Q: What does r2SCAN shifted to the HSE06 gap give for Li2Cr2O7·2H2O (C2/c)?
A: The static index of refraction (electronic only) is 1.91, the high-frequency dielectric constant is 3.65, the n(589 nm) is 1.98, the long-wavelength Δn is 0.167, the birefringence Δn at 589 nm is 0.179 and the Vd is 18.

Q: What does r2SCAN+U+rVV10 shifted to the HSE06 gap give for Rb3NaCo2Br8 (P-3m1)?
A: The static index of refraction (electronic only) is 1.70, the high-frequency dielectric constant is 2.88, the n(589 nm) is 1.73, the long-wavelength Δn is 0.033, the birefringence Δn at 589 nm is 0.036 and the Vd is 31.

Task: estimate the r2SCAN+U shifted to the HSE06 gap result for Ca3Mn2Si4O14 (No. 15).
Answer: static index of refraction (electronic only) 1.75, high-frequency dielectric constant 3.06, n(589 nm) 1.78, long-wavelength Δn 0.065, birefringence Δn at 589 nm 0.075 and Vd 39

Task: estimate the r2SCAN shifted to the HSE06 gap result for Na3Cr3USe8 (No. 166).
Answer: static index of refraction (electronic only) 2.75, high-frequency dielectric constant 7.55, n(589 nm) 3.12, long-wavelength Δn 0.452, birefringence Δn at 589 nm 0.768 and E_onset (direct absorption, α = 1/μm) 1.55 eV

Task: estimate the r2SCAN shifted to the HSE06 gap result for Hf3GeO8 (No. 121).
Answer: static index of refraction (electronic only) 2.05, high-frequency dielectric constant 4.19, n(589 nm) 2.08, long-wavelength Δn 0.063, birefringence Δn at 589 nm 0.067 and Vd 52

Q: What does r2SCAN+rVV10 shifted to the HSE06 gap give for C14H16O (No. 2)?
A: The static index of refraction (electronic only) is 1.72, the high-frequency dielectric constant is 2.97, the n(589 nm) is 1.76, the long-wavelength Δn is 0.248, the birefringence Δn at 589 nm is 0.283 and the Vd is 29.

Task: estimate the r2SCAN shifted to the HSE06 gap with spin–orbit coupling result for PbAsF5 (No. 1).
Answer: static index of refraction (electronic only) 1.75, high-frequency dielectric constant 3.05, n(589 nm) 1.78, long-wavelength Δn 0.070, birefringence Δn at 589 nm 0.078 and Vd 35

Q: What does r2SCAN shifted to the HSE06 gap give for γ-TeO2?
A: The static index of refraction (electronic only) is 2.11, the high-frequency dielectric constant is 4.47, the n(589 nm) is 2.18, the long-wavelength Δn is 0.074, the birefringence Δn at 589 nm is 0.086 and the Vd is 22.
Experiment gives TeO2 (P41212) a refractive index of 2.35. Experiment gives TeO2 (alpha, tetragonal paratellurite, P41212) an electronic permittivity of 5.38 (single crystal, along c, 300 K, FT-IR reflectance). Experiment gives TeO2 (tellurite, Pbca) a size of the birefringence of 0.35 (single crystal, at 671 nm).